First-principles data

PBE+U gives CrNbF6 [I4/mmm] (+4.5% biaxial strain in the (001) plane) a largest spin moment on one atom of 3.628 μB, an energy relative to the unstrained cell of 42.57 meV/atom and a mean in-plane stress, positive in tension of 7.450 GPa.
PBEsol predicts that MnNiF4 [Cmmm] has a largest spin moment on one atom of 4.334 μB.
PBE predicts that hcp thulium has a largest spin moment on one atom of 1.213 μB. In the lab, Tm (P63/mmc) shows an ordered moment of 7 μB (hexagonal, for Tm, neutron diffraction).
rev-vdW-DF2 gives iron oxychloride [P2/c] a largest spin moment on one atom of 3.553 μB.
r2SCAN gives La3CeO4 [Amm2] (at 15 GPa) a largest spin moment on one atom of 0.866 μB.
PBE+U gives Ca2NiSi2O7 [P-42_1m] a largest spin moment on one atom of 1.710 μB.
r2SCAN gives Mn2SSe [P4mm] a largest spin moment on one atom of 3.836 μB.
PBE+U predicts that Ca2LaFeO6 [R-3] (-3.6% biaxial strain in the (0001) plane) has a largest spin moment on one atom of 3.074 μB.
PBE+U predicts that LiErSe2 [R-3m] (-1.2% biaxial strain in the (0001) plane) has a largest spin moment on one atom of 2.995 μB.
PBE gives Li4CuCoO4 [P2/m] (-0.5% biaxial strain in the (001) plane) a largest spin moment on one atom of 0.970 μB, an energy relative to the unstrained cell of 0.462 meV/atom and a mean in-plane stress, positive in tension of -1.179 GPa.
PBE+U gives scandium chromite [R3c] (spins alternating (10-10) planes) a largest spin moment on one atom of 2.771 μB. Measurements on ScCrO3 (Pnma) find an ordered moment of 2.7 μB (for Cr, 1.5 K, neutron powder diffraction).
LDA gives a 2D sheet of VWSe4 (+1% biaxial strain in its plane) (remark: doubtful: the smearing may have much effect on the result) a largest spin moment on one atom of 0.000 μB.
HSE06 predicts that a sheet of ScFeCl6 (-1% biaxial strain in its plane) has a largest spin moment on one atom of 4.074 μB.
PBEsol gives chromium(III) telluride [R-3] a largest spin moment on one atom of 2.744 μB. Experiment gives Cr2Te3 (trigonal, Cr-deficient NiAs-type, P-31c) an ordered moment of 2.6 μB (for Cr, neutron diffraction).
LDA gives MnSe [P63/mmc] a largest spin moment on one atom of 3.667 μB.
r2SCAN predicts that potassium manganese fluoride [P4/mmm] has a largest spin moment on one atom of 4.602 μB. Experiment gives KMnF3 (Pnma) an ordered moment of 4.8 μB (for Mn, 10 K, neutron powder diffraction).
r2SCAN gives Mn3HgOF6 [P63mc] a largest spin moment on one atom of 4.610 μB.
r2SCAN predicts that Rb2K2Ni2O5 [P2_1/c] has a largest spin moment on one atom of 1.730 μB.
LDA predicts that Li2MgMn3O8 [R-3m] has a largest spin moment on one atom of 2.725 μB. In the lab, Li2MgMn3O8 (cation-ordered cubic spinel, P4332) shows an ordered moment of 3 μB (powder, for Mn, 1.8 K, SQUID magnetisation isotherm up to 7 T).
PBE+U gives AgFe2BiO4 [P4/nmm] a largest spin moment on one atom of 3.720 μB.
WC predicts that MnFePdNi5 [P4/mmm] has a largest spin moment on one atom of 3.345 μB.
PBEsol gives Fe5Co4Ni [R-3m] (+2.25% biaxial strain in the (0001) plane, other dimensions held) a largest spin moment on one atom of 2.748 μB and a mean in-plane stress, positive in tension of 10.40 GPa.
SCAN gives sodium ferrite [P4_12_12] (started as P212121) (remark: not the ground state) a largest spin moment on one atom of 4.084 μB. Experiment gives NaFeO2 (β, Pna21) an ordered moment of 4.2 μB (for Fe, 290 K).
PBE predicts that Ti2Cr2Ni4Si7 [I4/mmm] has a largest spin moment on one atom of 0.000 μB.
r2SCAN predicts that Ca3V2O5F2 [I4/mmm] has a largest spin moment on one atom of 1.690 μB.
PBE predicts that PbFe2TiO6 [R3] (on the lattice of PbFe2SnO6) has a largest spin moment on one atom of 3.945 μB.
MS2 predicts that CsCuBr3 [P63/mmc] has a largest spin moment on one atom of 0.533 μB.
PBE+U predicts that MnCo2Nb2O8 [C2/c] has a largest spin moment on one atom of 4.610 μB.
PBEsol gives Ca2FeSnO6 [P4/mmm] a largest spin moment on one atom of 2.762 μB.
PBE+U gives Li2MnVO5 [P4/nmm] a largest spin moment on one atom of 4.040 μB.
PBEsol predicts that Cd2MnZnTe4 [Cm] (+2% uniaxial strain along [100]) has a largest spin moment on one atom of 4.210 μB, an energy relative to the unstrained cell of 1.964 meV/atom and a uniaxial stress, positive in tension of 1.024 GPa.
r2SCAN predicts that BaSrFeBiO6 [F-43m] (at 4 GPa) (remark: not the ground state) has a largest spin moment on one atom of 2.835 μB.